First-principles data

HSE06, on the structure from r2SCAN+rVV10, of the electrons alone, at long wavelengths run on GaInS3 in Cmc21 finished: refractive index in HSE06 = 2.389, birefringence in HSE06 = 0.283
HSE06, on the structure from B3LYP, of the electrons alone, at long wavelengths run on potassium metaniobate (KNbO3) in Pm-3m finished: refractive index in HSE06 = 2.289, birefringence in HSE06 = 0.000; vs observed: KNbO3 (Amm2): refractive index 2.2 (single crystal, at 633 nm); KNbO3 (orthorhombic, Amm2): size of the birefringence 0.1789 (single crystal, at 532 nm)
HSE06, on the structure from r2SCANh, of the electrons alone, at long wavelengths run on calcite-type GaBO3 in R-3c finished: refractive index in HSE06 = 1.831, birefringence in HSE06 = 0.088
HSE06, on the structure from r2SCANh, of the electrons alone, at long wavelengths run on Ga2PbO5 in Cmcm finished: refractive index in HSE06 = 2.045, birefringence in HSE06 = 0.158
HSE06, on the structure from r2SCANh, of the electrons alone, at long wavelengths run on wurtzite-stannite copper cadmium germanium sulfide in Pmn21 finished: refractive index in HSE06 = 2.545, birefringence in HSE06 = 0.081
HSE06, on the structure from r2SCANh, of the electrons alone, at long wavelengths run on chalcopyrite zinc silicon diarsenide finished: refractive index in HSE06 = 3.196, birefringence in HSE06 = 0.024; vs observed: refractive index 3.1 (experimental value quoted from a compilation)
HSE06, on the structure from r2SCAN, of the electrons alone, at long wavelengths run on SrGeO3 in Pm-3m finished: refractive index in HSE06 = 2.001, birefringence in HSE06 = 0.000
HSE06, on the structure from r2SCANh, of the electrons alone, at long wavelengths run on Rb2TeS4 in C2/m finished: refractive index in HSE06 = 2.289, birefringence in HSE06 = 0.868